crystal & symmetry & case & expt. & theory & remark & E$_{form}$ [eV atom⁻¹] \\
\hline
YLuSbBi & R3m, #160 & - & - & PBEsol+SOC & doubtful: it includes the strain energy of another functional's geometry & -0.96 \\
CuGeO2 & P4/nmm & - & - & r2SCAN+rVV10 & doubtful: it includes the strain energy of another functional's geometry & -0.80 \\
Ni$_{3}$PtGeSi$_{3}$ & Pm, #6 & - & - & r²SCAN & doubtful: it includes the strain energy of another functional's geometry & -0.46 \\
InSc$_{2}$N$_{3}$ & C2/m, #12 & - & - & PET-MAD-S 1.6 (machine-learned potential) & - & -1.45 \\
SbGa$_{3}$PAs$_{3}$ & Pm, #6 & - & - & PBE+D3(BJ) & doubtful: it includes the strain energy of another functional's geometry & -0.09 \\
TlAgSe$_{2}$ & I$\bar{4}$m2, #119 & - & - & SevenNet-l3i5 (machine-learned potential) & doubtful: it relaxed to a cell whose proportions differ from the given one's by over 8% & -0.02 \\
PbMgS$_{2}$ & P4/mmm, #123 & - & - & PBEsol & - & -0.86 \\
NaTl (sodium thallide) & P4/mmm, #123 & P4/mmm site ordering & NaTl (Fd-3m): formation enthalpy = -33.08 kJ/mol, or -0.1714 eV/atom (298 K) & PBE & - & -0.08 \\
Ir$_{5}$La & P6/mmm, #191 & - & - & LDA & doubtful: it includes the strain energy of another functional's geometry & -0.22 \\
ordered NiGe$_{0.5}$Si$_{0.5}$ & P2$_{1}$, #4 & - & - & PET-OMat-S (machine-learned potential) & - & -0.26 \\
HfSi$_{3}$O$_{8}$ & R3m, #160 & - & - & PBEsol & doubtful: it includes the strain energy of another functional's geometry & -2.94 \\
WVO$_{5}$ & I4mm, #107 & - & - & r²SCAN & - & -2.23 \\
Sr2RuPbO6 & I4/m & - & - & PBE & - & -1.73 \\
AlBN2 & Amm2 & - & - & PBE+D3(BJ) & - & -0.76 \\
Ta2GeC & Immm & - & - & PBEsol & doubtful: it includes the strain energy of another functional's geometry & -0.22 \\
YLa & R$\bar{3}$m, #166 & - & - & r²SCAN & doubtful: it includes the strain energy of another functional's geometry & 0.01 \\
Al$_{2}$Ni & P$\bar{3}$m1, #164 & - & - & PET-OMat-S (machine-learned potential) & - & -0.32 \\
TiO2 & P6222 & - & TiO2 (phase not stated): formation enthalpy = -218 kcal/mol (298 K) & SevenNet-l3i5+D3(BJ) (machine-learned potential) & - & -2.92 \\
PbNa$_{2}$SiO$_{4}$ & Pmmm, #47 & - & - & PBE+D3(BJ) & - & -1.53 \\
AlInO$_{3}$ & R3, #146 & - & - & PBE & - & -2.18 \\
ordered In$_{0.5}$Ga$_{0.5}$N & Cm, #8 & - & - & PBE & doubtful: it includes the strain energy of another functional's geometry & -0.13 \\
ordered Sn$_{0.1875}$Si$_{0.3125}$Ge$_{0.5}$ & Cm, #8 & Cm atomic arrangement with 29% mixed pairs & - & PBE & - & 0.07 \\
Sn$_{2}$Y & Fd$\bar{3}$m, #227 & - & Sn2Y (Cmcm): formation enthalpy = -194.5 kJ/mol (direct isoperibol calorimetry) & MACE-MPA-0 (machine-learned potential) & - & -0.25 \\
GaIn$_{2}$N$_{2}$Sb & P3m1, #156 & - & - & PET-OMAD-S (machine-learned potential) & - & 0.01 \\
ordered Cd$_{0.75}$Zn$_{0.25}$Se & Pmc2$_{1}$, #26 & - & - & PBEsol & - & -0.58 \\
MoVSeTe$_{3}$ & - & 2D slab & - & PBEsol & - & -0.36 \\
Li$_{3}$KH$_{8}$N$_{4}$ & I$\bar{4}$, #82 & - & - & PET-MAD-S 1.6 (machine-learned potential) & - & -0.51 \\
Cu$_{3}$Au & R$\bar{3}$m, #166 & - & Cu3Au (phase not stated): formation enthalpy = -6.84 kcal/mol (298.15 K) & PET-OMat-S (machine-learned potential) & - & 0.05 \\
PbZnO$_{2}$ & P4mm, #99 & - & - & r²SCAN & - & -1.22 \\
NbTaO$_{5}$ & I4mm, #107 & - & - & MACE-MPA-0 (machine-learned potential) & - & -2.76 \\
Zr$_{2}$S$_{2}$SeTe & P3m1, #156 & - & - & PBE+D3(BJ) & - & -1.38 \\
SnRuBa$_{2}$O$_{6}$ & P4/mmm, #123 & - & - & PBEsol & doubtful: it includes the strain energy of another functional's geometry & -2.08 \\